Computed values

[SevenNet-l3i5 (machine-learned potential)] CrNb2CN2 (Immm), (001) surface, 9.2 Å film: surface energy = 1.86 J/m²
[r2SCAN] Zn3Hg2S4Se(11-20) (R3m), 4.0 Å thick film: surface energy = 0.26 J/m²
[PBEsol+D3(BJ)] BiSb3Se2Te4 (Cm), 2D sheet, 1 layer thick: theoretical min. direct gap = 1.042 eV
[r2SCAN] TiW2SnS8 (C2/m): average DOS within approximately ±0.4 eV of the Fermi level = 0.388 states/eV per atom
[PET-OMat-S (machine-learned potential)] Al2Ga2InAs5(11-20) (R3m), 4.1 Å thick film: surface energy = 0.46 J/m²
[PBE+D4] CdSbGaS4 (C2): theoretical energy band gap = 0.85 eV
[PBEsol] LaMn2Si2 (I4/mmm), (101) surface, 3.7 Å film: magnetic moment = 1.19 μ_B/atom
[PBE0@PBE] HfGeO4 (I41/a), (001) surface, 10.6 Å film: E_vac − E_VBM = 9.22 eV
[PBE+D3(BJ)] MoSeS (Pm), 2D sheet, 1 layer thick: theoretical energy band gap = 1.58 eV [experiment: MoSeS (P3m1): optical gap = 1.68 eV (film, 1 layer, photoluminescence)]
[PET-OMat-S+D3(BJ) (machine-learned potential)] MoSeTe (P3m1), sheet, 1 layer: formation energy per atom = -0.34 eV per atom
[MS2] VTi2HfO8 (Cmmm), neutral missing O atom (next to 2 Ti and 1 V), cell size N_atoms = 24: total spin magnetic moment of the cell = 4.013 μB, maximum atom-resolved spin moment = 1.656 μB
[PBE] alpha-cristobalite SiO2 (P41212), (001) surface, 5.3 Å film: surface energy = 1.91 J/m² [experiment: SiO2 (amorphous): mean surface energy = 0.26 J/m² (296 K, total surface energy (enthalpy), heat of solution)]